At the PET-MAD-S 1.6 (machine-learned potential) level, Mg2AgCd (Fm-3m, No. 225) (uniaxial [111] strain of +2%) shows a V/N of 19 A^3/atom.
At the PBE level, Fe3Pb (Fm-3m) shows a V/N of 15 A^3/atom.
At the PBE level, SiWO4 (Cmmm, No. 65) shows a heat of formation of -2.2 eV per atom.
At the PBE level, Zr2AlN MAX phase (remark: doubtful: it includes the strain energy of another functional's geometry) shows a heat of formation of -1.1 eV per atom.
According to GLLB-SC, a sheet of Sr3SO6 has a calculated lowest direct band-gap energy E_dir of 6.674 eV.
At the PBE+D3(BJ) level, Hf3SnS8 (P2/m) shows an average Sn-site bond length (6 nearest neighbors) of 2.574 Å.
At the PBEsol level, Mg3ZnO4 (P4/mmm, No. 123) (pressurized to 5 GPa) shows a calculated bandgap energy of 2.7 eV.
At the SCAN level, Ga4Al2N3P3 (P3m1, No. 156) (pressurized to 3 GPa) shows a calculated bandgap energy of 0.0 eV.
At the PW91 level, Pt3NiGeSi3 (Pm, No. 6) shows a V/N of 15 A^3/atom.
When unstrained NiAl (Pm-3m) is measured, the volume is 11.96 Å³/atom (diffraction). According to PBEsol, CsCl-type nickel monoaluminide ((110) in-plane biaxial strain of -3%) has a V/N of 11 A^3/atom.
According to PBEsol+D3(BJ), wurtzite silicon carbide ((10-10) in-plane biaxial strain of +0.75%) has a total energy per atom referenced to zero strain of 1.691 meV/atom and an avg. in-plane stress (+ = tension) of 4.156 GPa.
According to revPBE, Ti5Cr2N7 (C2/m, No. 12) (C2/m-type order, 48% pairs of dissimilar atoms) has a total magnetic moment per atom of 0.2 μB/atom.
According to PBE, BaCaGa4 (Pmmm, No. 47) (remark: without LO-TO splitting) has a highest phonon wavenumber at q = 0 (without LO–TO splitting) of 222 1/cm.
According to SCAN, CuZr (Cm) (remark: doubtful: it includes the strain energy of another functional's geometry) has a heat of formation of -0.2 eV per atom.
According to WC, antifluorite lithium telluride (pressurized to 4 GPa) has a calculated lowest direct band-gap energy E_dir of 3.587 eV.
Measurements on Fe (bcc, Im-3m) find a bulk modulus of 160 GPa. At the r²SCAN level, iron (Fm-3m, No. 225) (remark: doubtful) shows a B0 of 315 GPa.
According to LDA, an ultrathin sheet of GeBiSbTe4 has an electron affinity χ of 4.4 eV.
According to PBE, GeSi7 (P-43m) has a lowest zone-center optical phonon frequency (negative if imaginary) of 118.5 1/cm.
At the PBEsol level, MgZnO2 (P4mm, No. 99) (uniaxial [001] strain of +0.75%) shows a static dielectric constant of 16.
According to PET-OMat-S (machine-learned potential), VTaC2 (I4_1/amd, No. 141) has a B0 of 294 GPa.
At the r²SCAN+rVV10 level, InB4N3As2 (Cm, No. 8) shows an effective mass of electrons of 0.47 mₑ.
At the PBE level, TaSiC2 (P-4m2) shows a V/N of 12 A^3/atom.
According to PBE+U, Cr3Co2ZnO8 (R-3m, No. 166) has a heat of formation of -1.9 eV per atom.
At the r²SCAN level, Ti2WNiSi4 (Pm, No. 6) shows a calculated bandgap energy of 0.0 eV.
At the LDA level, Cd2ZnF6 (Immm, No. 71) shows a calculated bandgap energy of 3.1 eV.
According to r²SCAN+rVV10, WMoS2Se2 (P-6m2, No. 187) (uniaxial [1-100] strain of +2%) has a total energy per atom referenced to zero strain of 4.800 meV/atom and a uniaxial normal stress (compression negative) of 3.909 GPa.
At the PBE level, Pb2Si3C5 (Cm) shows a V/N of 13 A^3/atom.
At the vdW-DF-cx level, TiIn (Pm-3m) (remark: doubtful) shows a total magnetic moment per atom of 0.0 μB/atom.
At the PBE level, Mg3Cu3Bi4 (P-43m, No. 215) shows a V/N of 27 A^3/atom.
At the PBE level, Be2CuZnAl2 (Pm, No. 6) shows a calculated bandgap energy of 0.0 eV.
Measurements on unstrained BiFeO3 (R3c) find a volume of 12.47 Å³/atom (295 K, diffraction). According to MACE-MPA-0 (machine-learned potential), rhombohedral BiFeO3 (R3c) (+0.5% biaxial strain in the (0001) plane) has a V/N of 13 A^3/atom.
At the LDA level, nickel(II) selenide (P4_2/mmc, No. 131) (uniaxial [001] strain of -1.5%) (remark: doubtful: the average over energy may be far from the value at the Fermi level itself, and can even change the other way) shows a DOS near EF (about ±0.2 eV) of 0.609 states/eV per atom.